Simulation summary

CrIrP in P-62m, hexagonal by GGA-PBE → volume 13.6 Å³ per atom
Mo3O3Cl11 in P1, triclinic by r2SCAN+U+rVV10 → volume 24.3 Å³ per atom
La5Ge3As in P63/mcm, hexagonal by r²SCAN → volume 29.8 Å³ per atom
RbRuF6 in R-3 by r²SCAN → volume 15.7 Å³ per atom
V2O5 in Fdd2, orthorhombic by r2SCAN+U → volume 18.2 Å³ per atom; vs experiment: V2O5 (Pmmn): volume 12.80 Å³/atom (292 K, diffraction)
CuTaO3 in R-3c, rhombohedral by r2SCAN+rVV10 → volume 10.9 Å³ per atom
OsSbTe in P21/c by r²SCAN → volume 22.6 Å³ per atom
LaEu2UN4 in Fmm2, orthorhombic by r²SCAN → volume 16.6 Å³ per atom
KHg2 in P6222, hexagonal, treated as non-magnetic by r²SCAN → volume 31.7 Å³ per atom; vs experiment: KHg2 (Imma): volume 30.55 Å³/atom (diffraction)
WCr2Si6 in Fmmm, orthorhombic by r²SCAN → volume 12.3 Å³ per atom
MgMn3O4 in P-4m2, tetragonal by GGA-PBE → volume 12.6 Å³ per atom
NaTaO3 in R3c, rhombohedral by r²SCAN → volume 11.8 Å³ per atom; vs experiment: NaTaO3 (Pnma): volume 12.54 Å³/atom (diffraction)
Mn11Fe8CoB19 in P1, triclinic by r²SCAN → volume 8.3 Å³ per atom
thiospinel CuIr2S4 by GGA-PBE → volume 17.4 Å³ per atom; vs experiment: volume 17.05 Å³/atom (295 K, diffraction)
FeGaN2 in I-42d, tetragonal by r2SCAN+rVV10 → volume 11.2 Å³ per atom
LuAuSb in P63/mmc, hexagonal by r²SCAN → volume 23.9 Å³ per atom
half-Heusler YAuSn in F-43m, cubic by r²SCAN → volume 25.0 Å³ per atom; vs experiment: YAuSn (P63mc): volume 22.87 Å³/atom (diffraction)
Rb3Cu3Bi2 in R-3m by r2SCAN+rVV10 → volume 31.3 Å³ per atom
VP2O7 in P21, monoclinic by r²SCAN → volume 12.6 Å³ per atom; vs experiment: volume 12.38 Å³/atom (diffraction)
Co2O3 in P-1, triclinic by r2SCAN+U → volume 9.2 Å³ per atom
Ba2TiSnO6 in Fm-3m by r2SCANh → volume 13.3 Å³ per atom
PdSeS in Cc, monoclinic by r2SCAN+rVV10 → volume 21.1 Å³ per atom
FeCr2O8 in C2/m, monoclinic by r2SCAN+U → volume 13.5 Å³ per atom
LiAl(OH)4 in Pm by r2SCAN+rVV10 → volume 7.0 Å³ per atom